Computed values

O₄SnTi in #216 | r²SCAN0 | calculated lowest direct bandgap 6.881 eV
scheelite-type AgO₄Tc | HSE06 hybrid DFT | calculated lowest direct bandgap 2.925 eV
ScAlO3 in R3, -1.5% biaxial strain in the (0001) plane | HSE06 hybrid DFT | calculated lowest direct bandgap 6.521 eV
AlBN₂ in #115, -0.5% biaxial strain parallel to (001) | GW (G0W0 from PBEsol) | calculated lowest direct bandgap 4.565 eV
GeSi3O8 in C2, +2% biaxial strain in the (001) plane, other dimensions held | HSE06@PBE | calculated lowest direct bandgap 6.764 eV
HfO₆SnSr₂ in #225 | GGA-PBE | calculated lowest direct bandgap 4.146 eV
Li₂MoO₆Zr in #146 | GW (G0W0 from PBE) | calculated lowest direct bandgap 4.166 eV
MgO₃Pb in #161 | HSE06 hybrid DFT | calculated lowest direct bandgap 2.064 eV
Co3O4 in Fd-3m, at 1.5 GPa | optB88-vdW | calculated lowest direct bandgap 0.245 eV
CdMgSSe in #156, +1% [11̄00] uniaxial strain | GGA-PBE | calculated lowest direct bandgap 1.172 eV
1T-HfS₂, -1% biaxial strain parallel to (0001) | HSE03 | calculated lowest direct bandgap 2.415 eV
BiO₄Sb in #65, +2.4% [001] uniaxial strain | HSE06@PBE | calculated lowest direct bandgap 3.077 eV
hexagonal Na₃Sb, at p = 1.5 GPa | PBE+D3(BJ) | calculated lowest direct bandgap 0.641 eV; vs lab value: Na3Sb (hexagonal, Na3As type, P63/mmc): band gap = 1.1 eV (n-type)
SSeSn₂ in #38 | r²SCAN+rVV10 | calculated lowest direct bandgap 0.664 eV
BiCs₂F₆Rb in #225 | optB88-vdW | calculated lowest direct bandgap 4.952 eV
GaInS₂ in #186, in the unit cell of InGaSe₂ | PBE0@PBE | calculated lowest direct bandgap 1.869 eV
O₈Si₃Sn in #156 | DFT-LDA | calculated lowest direct bandgap 3.585 eV
TeZn, +3% [110] uniaxial strain | PBE+D3(BJ) | calculated lowest direct bandgap 1.175 eV; vs lab value: unstrained TeZn (sphalerite, F-43m): band gap = 2.25 eV (at Γ)
Ge₂Si in #156 | TASK | calculated lowest direct bandgap 1.423 eV
Al₂AsP in #160, -1% [11̄00] uniaxial strain | GGA-PBE | calculated lowest direct bandgap 2.187 eV
SnPt2S2Te3Se, sheet, -1.2% uniaxial strain along a shortest lattice vector | PBE0@PBE | calculated lowest direct bandgap 2.459 eV
Ca2ZrSnO6 in P4/mmm | PBE0@PBE | calculated lowest direct bandgap 5.310 eV
O₂Sn in #137 | GW (G0W0 from PBE) | calculated lowest direct bandgap 2.156 eV; vs lab value: O2Sn (P42/mnm): band gap = 3.6 eV (n-type)
MoS₄W in #187, -3% biaxial strain parallel to (0001) | HSE06@PBE | calculated lowest direct bandgap 2.666 eV; vs lab value: unstrained Mo0.5W0.5S2 (alloy, 2H, P63/mmc): smallest direct gap = 1.94 eV (80 K, reflectance spectroscopy)
TiO2(B) in C2/m | HSEsol | calculated lowest direct bandgap 4.473 eV; vs lab value: TiO2 (anatase, I41/amd): smallest direct gap = 3.5 eV
GaInMgO₄ in #160 | DFT-LDA | calculated lowest direct bandgap 2.274 eV
AlAs₅Ga₇P₃ in #6 | GGA-PBE | calculated lowest direct bandgap 0.994 eV
MgO₆Sn₅ in #99, +1.2% biaxial strain parallel to (001) | r²SCAN+D3(BJ) | calculated lowest direct bandgap 1.800 eV
As₂K₂S₆Sn in #147 | GW (G0W0 from PBE) | calculated lowest direct bandgap 2.633 eV
NaCdBO3 in C2/c, on the lattice of NaMgBO3 | HSE06@PBE | calculated lowest direct bandgap 4.894 eV
GeO₄Si in #65 | revPBE | calculated lowest direct bandgap 2.463 eV
Sc2ZnSnO6 in P-6m2 | GGA-PBEsol | calculated lowest direct bandgap 0.559 eV